DFT results

Mo10CuRhAl4 (space group I-42m) was studied in DFT-r2SCAN, where its V/N equals 15.0 A^3/atom.
Sr2Pd3Ag4 (space group Fmmm, no. 69) was studied in MACE-MPA-0 (machine-learned potential), where its lowest q = 0 optical phonon frequency ν_opt (minus sign if imaginary) equals 32.48 cm^-1.
Ga3As2Sb (space group P31m, no. 157) was studied in DFT-r2SCAN, where its lattice parameter a equals 7.108 Å, its unit-cell parameter c equals 6.771 Å, its ρ_calc equals 5.388 g cm⁻³ and its mean distance to the closest neighbouring atom equals 2.483 Å.
Within PBEsol+DMFT, L12 Fe3Ga (+1.5% uniaxial strain along [111]) is found to have a calculated band-gap energy of 0.00 eV.
Experiment gives unstrained Sb2Te3 (R-3m) a volume of 31.97 Å³/atom (302 K, diffraction). Sb2Te3 (space group R-3c, no. 167) (+2% uniaxial strain along [1-100]) was studied in DFT-HSE06, where its V/N equals 36.6 A^3/atom.
Fe7GaAl4 (space group P-3m1, no. 164) was studied in DFT-r2SCAN, where its magnetic moment per atom equals 1.40 μB per atom.
AgPdSn (space group F-43m) was studied in DFT-r2SCAN, where its single-crystal elastic constant C44 equals 7.01 GPa, its Poisson's ratio (Voigt–Reuss–Hill average) equals 0.464, its polycrystalline longitudinal elastic wave velocity v_l equals 3.508 km/s, its polycrystalline shear wave velocity equals 0.915 km/s and its Θ_D (elastic) equals 113.3 K.
Within DFT (LDA), CsReCl6 (space group R-3m, no. 166) (at 3 GPa) is found to have a calculated band-gap energy of 0.00 eV.
Within PBEsol+DMFT, FeCo2Ni (space group I-4m2, no. 119) (+0.8% biaxial strain in the (001) plane) is found to have a largest lasting magnetic moment of any d shell in the paramagnetic regime of 1.992 Bohr magnetons and a highest instantaneous on-site magnetic moment of the d electrons of 2.459 Bohr magnetons.
Measurements on FePt (L1_0, P4/mmm) find a saturation moment per atom of 1.7 μB (approximate value, magnetometry). Within DFT (LDA), FePt (space group Pm-3m, no. 221) (remark: not the ground state) is found to have a magnetic moment per atom of 1.72 μB per atom.
Ti2Ni2Au (space group P4/mbm, no. 127) was studied in EAM (force field), where its lowest q = 0 optical phonon frequency ν_opt (minus sign if imaginary) equals 19.74 cm^-1.
In the lab, unstrained SeO2 (P42/mbc) shows a volume of 14.58 Å³/atom (139 K, diffraction). Within HSE06+D3, SeO2 (space group Pmc2_1, no. 26) (+1.5% biaxial strain in the (100) plane) is found to have a V/N of 15.3 A^3/atom.
Within DFT-r2SCAN, NpCuPO (space group P4/nmm, no. 129) (+2.4% uniaxial strain along [001], other dimensions held) is found to have a magnetic moment per atom of 0.76 μB per atom.
Mg2Hg3ZnS6 (space group P3m1) was studied in DFT-PBEsol (remark: without LO-TO splitting), where its highest optical phonon frequency at Γ equals 377 cm^-1.
Within DFT-HSE06, MgSnH6 (space group P312, no. 149) is found to have a B_0 of 33 GPa.
IrCoNiSi6 (space group Imm2, no. 44) was studied in DFT (LDA) (remark: doubtful: it includes the strain energy of another functional's geometry), where its formation energy per atom equals -0.55 eV/atom.